Computed values

According to SG4, MoGaSb (I4mm) has a calculated VBM–CBM gap of 0.00 eV.
At the HSE06 level, Ca<sub>4</sub>PoTe<sub>3</sub> (Pm-3m) shows a calculated VBM–CBM gap of 2.26 eV.
At the HSEsol level, Ta5W3 (Cmmm) shows a calculated VBM–CBM gap of 0.00 eV.
At the r²SCAN level, GaAs (strained +0.75% in shear between [110] and [001]) shows a calculated VBM–CBM gap of 0.91 eV. As measured, unstrained GaAs (zincblende, F-43m) has a band gap of 1.42 eV (297 K, earlier measurement quoted from literature).
At the DD-r2SCANH level, NaIn<sub>3</sub>P<sub>2</sub>Te<sub>2</sub> (P-4m2) (fixed NaIn<sub>3</sub>P<sub>2</sub>Se<sub>2</sub> cell) shows a calculated VBM–CBM gap of 1.92 eV.
According to HISS, ordered CsAuSe<sub>0.5</sub>Te<sub>0.25</sub>S<sub>0.25</sub> (Imm2) has a calculated VBM–CBM gap of 2.83 eV.
According to SOGGA11, WCoGe (P6<sub>3</sub>mc) has a calculated VBM–CBM gap of 0.00 eV.
At the DD-r2SCANH level, KAlSeTe (I2<sub>1</sub>2<sub>1</sub>2<sub>1</sub>) (uniaxial strain ε = +3.6% along [010]) shows a calculated VBM–CBM gap of 3.97 eV.
At the GGA-PBEsol level, BeCd<sub>2</sub>STe<sub>2</sub> (P6<sub>3</sub>mc) shows a calculated VBM–CBM gap of 0.29 eV.
At the vdW-DF3-opt2 level, LaScAs (P4/nmm) shows a calculated VBM–CBM gap of 0.00 eV.
According to HSE06, TiNbWRu (Pmmm) has a calculated VBM–CBM gap of 0.00 eV.
According to HSEsol, alpha-SnS (Pnma) (biaxially strained by +1% in the (100) plane) has a calculated VBM–CBM gap of 1.48 eV. When unstrained SnS (Pnma) is measured, the band gap is 1.06 eV (single crystal, XPS and inverse photoemission).
According to LC-ωPBE, Tl<sub>2</sub>SBr<sub>6</sub> (Fm-3m) has a calculated VBM–CBM gap of 6.36 eV.
At the HISS level, Rh<sub>5</sub>PtAu<sub>2</sub>Zn<sub>4</sub> (I4/mmm) shows a calculated VBM–CBM gap of 0.00 eV.
According to r²SCAN, Zn2Pb3SeSTe3 (Cm) has a calculated VBM–CBM gap of 1.00 eV.
According to HISS, ordered Hf<sub>0.25</sub>Zr<sub>0.25</sub>Ti<sub>0.5</sub>S<sub>2</sub> (P3m1) (uniaxial strain ε = -3% along [11-20]) has a calculated VBM–CBM gap of 1.20 eV.
At the rev-vdW-DF2 level, NbV<sub>3</sub>C<sub>4</sub> (Pmmm) shows a calculated VBM–CBM gap of 0.00 eV.
According to HSE06, Al<sub>6</sub>PAs<sub>3</sub>Sb<sub>2</sub> (P3m1) has a calculated VBM–CBM gap of 1.16 eV.
At the AM05 level, La3SnO (Pm-3m) (+0.8% biaxial strain in the (001) plane) shows a calculated VBM–CBM gap of 0.00 eV.
At the r2SCAN+SOC level, TaZnAl (P4/nmm) (fixed TaAuAl cell) shows a calculated VBM–CBM gap of 0.00 eV.
According to evGW0@r2SCAN, ordered In<sub>0.25</sub>Ga<sub>0.25</sub>Al<sub>0.5</sub>N (I-42m) (biaxially strained by -2.4% in the (001) plane) has a calculated VBM–CBM gap of 3.46 eV.
According to PBEsol+U, SrVF6 (R-3m) (-1% biaxial strain in the (11-20) plane) has a calculated VBM–CBM gap of 1.83 eV.
According to r²SCAN, Ta<sub>3</sub>NbMo<sub>3</sub>Pt (Pmmm) has a calculated VBM–CBM gap of 0.00 eV.
At the GGA-PBEsol level, Cs2NaP (P63/mmc) shows a calculated VBM–CBM gap of 0.46 eV.
According to r2SCAN+SOC, PdPt<sub>2</sub>Bi<sub>2</sub> (R-3m) (biaxially strained by +2% in the (0001) plane) has a calculated VBM–CBM gap of 0.00 eV.
At the GGA-PBEsol level, Cr<sub>2</sub>InB (P6<sub>3</sub>/mmc) (fixed Cr<sub>2</sub>AlB cell) shows a calculated VBM–CBM gap of 0.00 eV.
According to r2SCAN+rVV10, AgSe (C2/m) has a calculated VBM–CBM gap of 0.00 eV.
At the B1WC level, ordered Sn<sub>0.5</sub>Ge<sub>0.5</sub>O<sub>2</sub> (Cmmm) shows a calculated VBM–CBM gap of 2.61 eV.
According to r²SCAN, MgHgS2 (R3m) (at 1 GPa) has a calculated VBM–CBM gap of 1.17 eV.
At the MS1 level, Sr<sub>4</sub>N<sub>2</sub>HBr (R-3m) shows a calculated VBM–CBM gap of 2.31 eV.
According to PBEsol+D3(BJ), Cd3ZnTe4 (P-43m) has a calculated VBM–CBM gap of 0.90 eV.
At the LDA level, ordered Ga<sub>2</sub>Te<sub>1.5</sub>Se<sub>1.5</sub> (P1) (at 4 GPa) shows a calculated VBM–CBM gap of 0.96 eV.